cubic SrTiO3 in Pm-3m, started as Pm-3m by DFT-PBEsol → ν$_{VRH}$ 0.238, polycrystalline longitudinal sound velocity 8.139 km/s, polycrystalline transverse sound velocity 4.773 km/s, Debye temperature from elastic wave velocities 691.5 K; vs experimental value: Poisson's ratio 0.237, longitudinal speed of sound 8.03 km/s (perovskite, isotropic aggregate), transverse speed of sound 4.77 km/s (perovskite, isotropic aggregate), Debye temperature 515 K (from heat capacity below 9 K, on a single crystal)
CuAg$_3$Co$_2$ in P2/m, at 3 gigapascals by DFT-PBEsol → average DOS within approximately ±0.2 eV of the Fermi level 0.920 states/eV per atom, spin polarization near the Fermi level -67.37 %, maximum atom-resolved spin moment 1.695 Bohr magnetons
GeCTe$_4$ in C2, at 3 gigapascals by DFT-r2SCAN → average DOS within approximately ±0.4 eV of the Fermi level 0.347 states/eV per atom
Sn$_4$GeSi$_7$ in Pm by DFT-PBEsol → unit cell dimension a 7.131 Å, b-axis lattice constant 4.125 Å, unit-cell parameter c 10.01 Å, calculated density 4.196 g/cm3, mean nearest-neighbour distance 2.430 Å, lattice angle β of the conventional cell 90.45 deg
Mo$_4$SSe$_7$ in P3m1 by PBE+D3(BJ) → volume per atom 19.4 Å3/atom
B2 TiNi in Pm-3m, at 9 GPa by MEAM (force field) → volume per atom 12.4 Å3/atom; vs experimental value: TiNi (P21/m) at ambient pressure: volume 13.73 Å³/atom (diffraction)
InSc$_2$ in P6$_3$/mmc, under biaxial strain of +1% in the (11$\bar{2}$0) plane by DFT-PBEsol → average DOS within approximately ±0.2 eV of the Fermi level 1.376 states/eV per atom, E$_{strained}$ − E$_{unstrained}$ 1.775 meV/atom, average of the two in-plane principal stresses (tension taken as positive) 1.257 GPa
ScAlO3 in Cm by SevenNet-l3i5 (machine-learned potential) → lowest q = 0 optical phonon frequency ν$_{opt}$ (minus sign if imaginary) 43.88 cm^-1
ScSbSeTe$_2$ in P2$_1$/m by r²SCAN0 → computed minimum vertical band gap 2.195 eV
In3ScO6 in R32 by DFT (LDA) (remark: doubtful) → hole effective mass m$_h$* harmonically averaged over directions 2.071 mₑ
CoNiO4 in R-3m, -3% uniaxial strain along [11-20] by PBE+D3(BJ) → unit cell dimension a 2.809 Å, unit-cell parameter c 26.91 Å, calculated density 5.020 g/cm3, mean nearest-neighbour distance 1.861 Å, shortest Co–neighbor distance in the first coordination shell 1.859 Å, d$_{max}$ from Co to its first coordination shell 1.880 Å
Al$_2$GaInS$_6$ in Cm by MACE-MPA-0 (machine-learned potential) (remark: without LO-TO splitting) → ω$_{max}$(Γ) 477 cm^-1
AlLuBi$_2$O$_6$ in P4/mmm by MACE-MPA-0 (machine-learned potential) → volume per atom 13.1 Å3/atom
VLiSeO$_4$ in Pnma by PBE+U → formation energy per atom -1.95 eV atom⁻¹
MgCuO2 in P3m1, P3m1 order with 25% unlike pairs by DFT (LDA) (remark: doubtful) → volume per atom 11.3 Å3/atom
IrPdGe in P-62m by DFT (LDA) → computed VBM–CBM gap 0.00 eV